Simulation summary

GeAs2Te4 (R-3m, rhombohedral) (-1% uniaxial strain along [11-20]) was studied in rev-vdW-DF2, where its mean transverse strain ε_trans equals 0.340 %. Within PBEsol, ZrCo7 (P-6m2, hexagonal) is found to have a ρ_calc of 9.111 g cm⁻³, a nearest-neighbor distance averaged over all atoms of 2.444 Å, an a-axis length of 5.103 Å, a c lattice constant of 4.070 Å and a ⟨d⟩ from the Zr site to its 12 NNs of 2.568 Å. Within r2SCAN+D3(BJ), N (C2221, orthorhombic) (remark: doubtful: two programs disagree under rev-vdW-DF2) is found to have a cell volume per atom of 19 Å3/atom. Co2Al5 (P63/mmc, hexagonal) (+0.8% biaxial strain in the (11-20) plane) was studied in r2SCAN, where its cell volume per atom equals 14 Å3/atom. Measurements on unstrained Co2Al5 (P63/mmc) find a volume of 13.67 Å³/atom (diffraction). Ti5Mo4Ni (P4/mmm, tetragonal) was studied in PET-OMat-S (machine-learned potential), where its formation energy from the elements equals -0.1 eV/atom. Within HSE06, Ba2SnBi2 (Cmc21, orthorhombic) is found to have a cell volume per atom of 40 Å3/atom. Within optB88-vdW, InGaTe3 (R3m, rhombohedral) (remark: doubtful: it includes the strain energy of another functional's geometry) is found to have a formation energy from the elements of -0.2 eV/atom. Within HSE06+D3(BJ), C22H12S2 (P21, monoclinic) is found to have a computed direct band gap of 2.227 eV and a reciprocal of the direction-averaged inverse hole effective mass of 2.010 m_e. Within PET-OMat-S+D3(BJ) (machine-learned potential), Zn5In2S8 (I-4m2, tetragonal) is found to have a Voigt–Reuss–Hill shear modulus of 26.97 GPa, an E_Hill of 69.93 GPa, an elastic constant C11 of 101.5 GPa, an elastic constant C12 of 23.61 GPa, an elastic constant C13 of 46.61 GPa and an elastic constant C33 of 79.00 GPa. Within AM05, simple cubic Si (+2.25% biaxial strain in the (001) plane, other dimensions held) (remark: doubtful: the k-mesh, or the interpolation on it, may be too coarse) is found to have a strain energy of 15.62 meV atom⁻¹ and a direction-averaged in-plane stress σip (positive for tension) of 6.110 GPa. BaPb3S4 (Cmmm, orthorhombic) was studied in r2SCAN, where its a-axis length equals 8.613 Å, its lattice parameter b equals 12.17 Å, its c lattice constant equals 4.309 Å, its ρ_calc equals 6.525 g cm⁻³ and its nearest-neighbor distance averaged over all atoms equals 3.016 Å. Ca2Ni2O5 (P4/mmm, tetragonal) (+1.2% biaxial strain in the (110) plane) was studied in SG4, where its cell volume per atom equals 11 Å3/atom. HP-clinoenstatite MgSiO3 (+2% biaxial strain in the (100) plane) was studied in mBEEF (remark: doubtful), where its photon energy at which the absorption coefficient reaches 10 μm⁻¹ equals 7.452 eV. Within r2SCAN, Ru9Al (P-6m2, hexagonal) (-1% biaxial strain in the (11-20) plane) is found to have a DOS within ~0.2 eV of EF of 0.751 states/eV per atom, a strain energy of 5.540 meV atom⁻¹ and a direction-averaged in-plane stress σip (positive for tension) of -6.501 GPa. Within WC, 15R-ZnS (+0.75% shear strain between [1-100] and [11-20]) is found to have a conduction-band effective mass of 0.17 m_e. In the lab, unstrained ZnS (phase not stated) shows an electron mass of 0.28 m_e (at Γ). Within PBEsol, Pt2Ag3 (I4/mmm, tetragonal) (remark: without LO-TO splitting) is found to have a highest optical phonon frequency at Γ of 185 cm⁻¹.